Simulation summary

[r2SCAN+rVV10] H5P3O10 (P1), NSP calculation: volume = 10.2 Å3/atom
[r2SCAN+U] AgMnO3 (P-1): calculated energy band gap = 0.00 eV
[DFT-HSE06] langasite-type La3Zn3SbSi2O14: calculated direct band gap = 5.33 eV, ρ = 5.49 g/cm3
[DFT-r2SCAN] MgNb2B6 (P6/mmm): ρ = 5.41 g/cm3, cohesive energy = 6.34 eV atom⁻¹, total DOS at the Fermi energy = 0.29 per eV per atom
[DFT-r2SCAN] EuSO4 (Pnma): enthalpy of formation = -2.35 eV atom⁻¹
[DFT-r2SCAN] Y3Pd2 (R-3): ρ = 6.49 g/cm3, E_hull (compound itself excluded from the hull) = 10 meV per atom, cohesive energy = 4.84 eV atom⁻¹, total DOS at the Fermi energy = 1.03 per eV per atom
[r2SCAN+rVV10] ScAuSi (P-6m2): shear elastic modulus = 76 GPa, modulus of elasticity = 191 GPa
[r2SCAN+rVV10] MnThO (P2_1/m), NSP calculation: enthalpy of formation = -1.53 eV atom⁻¹
[DFT-PBE] Li3Y2Sb3 (R-3m): calculated energy band gap = 0.00 eV
[r2SCAN+rVV10] BiSbI2 (C2/m): volume = 39.3 Å3/atom
[DFT-r2SCAN] Cr2Be3B (P6_3/mmc): bulk modulus B = 144 GPa
[DFT-r2SCAN] MgAu2O4 (I4_1): ρ = 9.61 g/cm3, cohesive energy = 3.82 eV atom⁻¹
[DFT-r2SCAN] Sr2PtIrO5 (P4/mmm): enthalpy of formation = -1.69 eV atom⁻¹
[r2SCAN+U] NaV2O4 (Pnma): enthalpy of formation = -2.44 eV atom⁻¹
[DFT-HSE06] strontium bromide iodide (SrIBr) (Pnma): calculated energy band gap = 4.54 eV [experimental value: optical gap = 5.7 eV (78 K)]
[DFT-r2SCAN] La2AuZn2Si (P-6m2): shear elastic modulus = 26 GPa, modulus of elasticity = 71 GPa